InGaN2 in R-3m was studied in PBEsol on HSE06 bands + spin-orbit coupling, where its direction-averaged μe at room temperature equals 579.4 cm²/Vs, its mobility of electrons within the basal plane at room temperature equals 569.9 cm²/Vs, its μn (∥ c, T = 300 K) equals 598.5 cm²/Vs, its mean electron mobility in the plane of strain at room temperature equals 584.2 cm²/Vs, its electron mobility perpendicular to the strained plane at room temperature equals 569.9 cm²/Vs and its one-third of the trace of the hole mobility tensor at room temperature equals 73.54 cm²/Vs. Ba2SrO3 in Immm was studied in PBEsol+D3(BJ) (remark: doubtful), where its hole eff. mass (directional harmonic avg.) equals 0.870 m₀. TiRh2Pd in P4/mmm was studied in WC, where its V/N equals 14.0 Å3/atom. ZrTiZn in P4/nmm was studied in DFT-HSE06 (remark: without LO-TO splitting), where its highest-frequency Γ mode without LO–TO splitting equals 291 cm-1. Within rSCAN, HgSb2S2Cl2 in C2/m is found to have a hole eff. mass (directional harmonic avg.) of 0.485 m₀. As measured, unstrained CdTe (F-43m) has a volume of 34.01 Å³/atom (diffraction). wurtzite CdTe ([0001] axis strained uniaxially by +0.5%) was studied in SCAN, where its V/N equals 35.0 Å3/atom. Within DFT-PBEsol, YAgGa in P-6m2 is found to have a formation enthalpy of -0.56 eV/atom. AgIr2Sn2 in P-3m1 was studied in MACE-MPA-0 (machine-learned potential) (remark: without LO-TO splitting), where its highest-frequency Γ mode without LO–TO splitting equals 162 cm-1. Ta5V in P4/mmm was studied in rev-vdW-DF2, where its lowest Γ-point phonon frequency excluding acoustic modes (imaginary reported as negative) equals 52.20 cm-1. Within DFT-r2SCAN, Ga4AlN4As in R3m is found to have a ρ of 5.545 g/cm^3, a mean nearest-neighbor separation of 1.993 Å, a lattice parameter a of 3.297 Å, a cell parameter along the c axis of 41.68 Å and an average As-site bond length (4 nearest neighbors) of 2.332 Å. Within HISS, K2TaNbO6 in Imm2 is found to have a computed minimum direct band gap of 4.152 eV. Within DFT-r2SCAN, HfAl5 in Cmmm ([001] axis strained uniaxially by +2%) is found to have a near-Fermi-level density of states (DOS, window half-width ≈ 0.2 eV) of 0.530 states/eV per atom, an energy relative to the unstrained structure of 1.840 meV atom⁻¹ and a uniaxial stress σ (positive in tension) of 2.037 GPa. Cr3VCN in Imm2 was studied in DFT-r2SCAN, where its V/N equals 9.9 Å3/atom. Within SevenNet-l3i5+D3(BJ) (machine-learned potential), CCl4 in I-42m is found to have a formation enthalpy of -0.30 eV/atom. Within r2SCAN+D3(BJ), Rb2ZrClI3Br2 in Cm (+3% uniaxial strain along [001]) is found to have a computed minimum direct band gap of 2.306 eV. MgCdGe2As4 in I-4 (at 2 GPa) was studied in PET-OMat-S (machine-learned potential), where its lowest Γ-point phonon frequency excluding acoustic modes (imaginary reported as negative) equals 47.55 cm-1. Hf3ZrGe4Sb4 in I4mm (at 2 GPa) was studied in PET-OMat-S (machine-learned potential), where its V/N equals 20.7 Å3/atom. TaMoSi in Cmcm was studied in DFT-HSE06, where its near-Fermi-level density of states (DOS, window half-width ≈ 0.2 eV) equals 0.374 states/eV per atom. InAl2BN4 in P-42m (external pressure of 2.5 GPa) was studied in DFT-r2SCAN, where its lowest Γ-point phonon frequency excluding acoustic modes (imaginary reported as negative) equals 215.6 cm-1, its isotropic average of the lattice thermal conductivity tensor at room temperature equals 47.60 W/m·K, its lattice contribution to the thermal conductivity normal to the c axis at room temperature equals 50.45 W/m·K, its c-axis κ_lat at room temperature equals 41.90 W/m·K and its average lattice thermal conductivity of the isotopically pure crystal at room temperature equals 48.03 W/m·K. Within DFT-PBEsol, RbMoSO6 in P312 (remark: doubtful) is found to have a lowest Γ-point phonon frequency excluding acoustic modes (imaginary reported as negative) of 69.16 cm-1. Within PET-MAD-S 1.6 (machine-learned potential), GaAlB2Sb4 in Cm (remark: without LO-TO splitting) is found to have a highest-frequency Γ mode without LO–TO splitting of 552 cm-1. MgV2S6 in C2/m (+3% (001) biaxial strain) was studied in DFT-PBEsol, where its V/N equals 22.9 Å3/atom. RhBiSe in P213 (lattice parameters set to RhSbSe values) was studied in DFT-PBEsol, where its lowest Γ-point phonon frequency excluding acoustic modes (imaginary reported as negative) equals 78.73 cm-1. PdCuNiSn2 in P3m1 was studied in DFT-r2SCAN (remark: without LO-TO splitting), where its highest-frequency Γ mode without LO–TO splitting equals 222 cm-1.